Calculated properties

At the DFT (PBEsol) level, tetragonal PbC$_{3}$ [P$\bar{4}$m2, No. 115] shows a volume of 12 Å³/atom.
When unstrained ZrO2 (Pca21) is measured, the volume is 11.28 Å³/atom (diffraction). According to r2SCAN meta-GGA, orthorhombic ZrO$_{2}$ [Pca2$_{1}$, No. 29] (+2% (001) biaxial strain) has a volume of 12 Å³/atom.